First-principles data

Formula & Symmetry & System & Functional & Remark & Volume [Å³/atom] & experimental value \\
\hline
Pb2SeTe & P-4m2 & - & MACE-MPA-0 (machine-learned potential) & - & 44.4 & - \\
MnZnO2 & P3m1 & - & GGA-PBEsol & not the ground state & 12.5 & - \\
Li3LaPSb & P3m1 & - & SevenNet-0 (machine-learned potential) & - & 20.6 & - \\
LaAu3GeAl & P2/m & - & GGA-PBE & - & 20.7 & - \\
PtCu5 & C2/m & - & WC & - & 12.1 & - \\
AgInOS & P3m1 & - & GGA-PBEsol & - & 19.2 & - \\
BaSrCuO3 & Imm2 & -2% biaxial strain in the (001) plane & GGA-PBE & - & 16.0 & - \\
Ag & Fm-3m & at 4 GPa & TPSS & - & 16.5 & Ag (Fm-3m) at ambient pressure: volume 17.05 Å³/atom (293 K, diffraction) \\
SrTiO3 & Amm2 & - & GGA-PBEsol & - & 11.8 & SrTiO3 (Pm-3m): volume 11.91 Å³/atom (diffraction) \\
BaSrTi2O6 & P4/mmm & - & MACE-MPA-0+D3(BJ) (machine-learned potential) & - & 12.4 & - \\
ZrMoGeSi3 & Amm2 & - & PET-OMat-S (machine-learned potential) & - & 15.4 & - \\
HfSnSi2O8 & P2 & -1% biaxial strain in the (010) plane & r²SCAN & - & 10.8 & - \\